* PtS2 (space group Fd-3m), temperature: 300: r2SCAN lattice thermal conductivity along c at 300 K by the Boltzmann equation in r2SCAN 41.51 W/(m K), rise in the lattice thermal conductivity in r2SCAN at 300 K with one isotope of each element 2.0 %; vs experimental value: PtS2 (P-3m1): thermal conductivity 85.6 W/(m K) (film, 4 nm, in the basal plane, 295 K, optothermal Raman)
* orthorhombic MgGeN₂ (magnesium germanium nitride) (space group Pna2₁, no. 33), temperature: 300: Boltzmann equation in PET-MAD, on a structure that the potential relaxed and DFT didn't share of the lattice thermal conductivity that is tunnelling between modes at 300 K by the Boltzmann equation in a learned potential 0.40 %, share of the heat-carrying phonons' scattering that is by four-phonon collisions at 300 K by the Boltzmann equation in a learned potential 1.7 %, free path beyond which half of the heat is carried at 300 K by the Boltzmann equation in a learned potential 243.8 nm, lattice thermal conductivity along a at 300 K by the Boltzmann equation in a learned potential 61.78 W/(m K), lattice thermal conductivity along b at 300 K by the Boltzmann equation in a learned potential 60.38 W/(m K), lattice thermal conductivity along c at 300 K by the Boltzmann equation in a learned potential 67.85 W/(m K)
* cubic Sb₃Sc₄Sn (space group Pm-3m, no. 221), gap: HSE06, wavelength: 200, period: 100, width: 30, height: 150: r2SCAN, with independent particles film's refractive index n at 200 nm 1.54, film's extinction coefficient k at 200 nm 2.15
* tetragonal CaFSr (space group P4/nmm, no. 129): r2SCAN largest atomic moment 0.06 μB, magnetisation 0.00 T, size of the spin polarisation at Fermi level 0.00 %
* rhombohedral Nb₉V (space group R-3m, no. 166): r2SCAN density 8.33 g/cm³, energy above competing phases 22 meV/atom, cohesive energy 6.22 eV/atom, states at Fermi level 1.23 per eV per atom
* orthorhombic LuMgS₄Y (space group Imma, no. 74): r2SCAN shear modulus 28 GPa, Young's modulus 73 GPa
* rhombohedral B₄Hf₃N (space group R-3m, no. 166), spin-orbit: if heavy: the Boltzmann equation for a metal (r2SCAN, scaled by Ziman's formula, with PBEsol's spin-orbit correction) phonon-limited resistivity at 77 K by Ziman's formula in r2SCAN, with any correction for spin-orbit coupling 1.13 μΩ cm
* (11-20)-oriented CuPt-ordered GaAs₀.₅P₀.₅ surface: r2SCAN ionization energy 5.3 eV
* D022 TaPt3 (space group I4/mmm): r2SCAN magnetic moment 0.0 μB per atom
* monoclinic AgGaMgSe₃ (space group Cm, no. 8): perturbation theory (r2SCAN) electronic permittivity, as AMSET was given it 6.3
* (331)-oriented cubic LaLiMg₂ surface (space group F-43m, no. 216): r2SCAN surface energy 0.9 J/m²
* monoclinic O₆TiV₂ (space group Cm, no. 8): r2SCAN+U with independent particles and r2SCAN+U's gap, at long wavelengths long-wave birefringence by independent particles 0.343, long-wave refractive index by independent particles 2.57